Calculated properties

1. monoclinic ZnTa2O6 (C2/m, #12), on the lattice of CdTa2O6: DFT (PBEsol) softest optical mode frequency at q = 0 (negative if unstable) -121.5 1/cm, mean electronic dielectric constant ε∞ 4.546, orientationally averaged refractive index in the long-wavelength limit 2.132
2. monoclinic Sc4AsSb2Bi (P2/m, #10): r2SCAN+rVV10+SOC (remark: doubtful: it includes the strain energy of another functional's geometry) formation enthalpy -1.2 eV/atom
3. cubic VW (Pm-3m, #221): DFT (r2SCAN) density ρ 13.52 g/cm3, average nearest-neighbor distance 2.656 Å, a-axis lattice constant 3.066 Å, average distance from the W site to its 8 nearest neighbors 2.656 Å
4. monoclinic Sc2CuAgSn2S6 (Cm, #8): LDA+U computed smallest valence-to-conduction band gap at the same k-point 1.157 eV
5. L21 Co2FeAl, -1.5% uniaxial strain along [111]: DFT (PBEsol) density of electronic states g(E) within roughly 0.2 eV on either side of the Fermi level 0.283 states/eV per atom, mean magnitude of the group velocity on the Fermi surface 5.939 10⁵ m/s, near-EF spin polarization 52.12 %, highest spin magnetic moment among all atomic sites 2.717 Bohr magnetons, energy relative to the unstrained structure 3.040 meV atom⁻¹, uniaxial stress σ (positive in tension) -5.979 GPa [expt.: CoFe0.5Al0.5 (Pm-3m): ordered moment 2.68 μB (film, 10 nm, for Fe, 300 K, XMCD sum rules)]
6. orthorhombic HfWO4 (Cmmm, #65): DFT (r2SCAN) density of electronic states g(E) within roughly 0.2 eV on either side of the Fermi level 0.734 states/eV per atom
7. Ce2O2Se (P-3m1), on the lattice of Ce2O2S: DFT (PBEsol) total magnetic moment per atom 0.4 Bohr magnetons per atom
8. orthorhombic Mo3Cu (Cmmm, #65): DFT (r2SCAN) bulk resistivity at room temperature 11 μΩ cm
9. monoclinic ScCuSe2 (C2/m, #12): SCAN0 computed smallest valence-to-conduction band gap at the same k-point 2.501 eV
10. LiIn2PS2 (I-4m2): DFT (PBEsol) formation enthalpy -0.7 eV/atom
11. monoclinic SnGe6C (Cm, #8): HISS computed E_gap 0.0 eV
12. orthorhombic Hf3Cu2Ag (Cmm2, #35): DFT (PBEsol) bulk modulus B0 137 GPa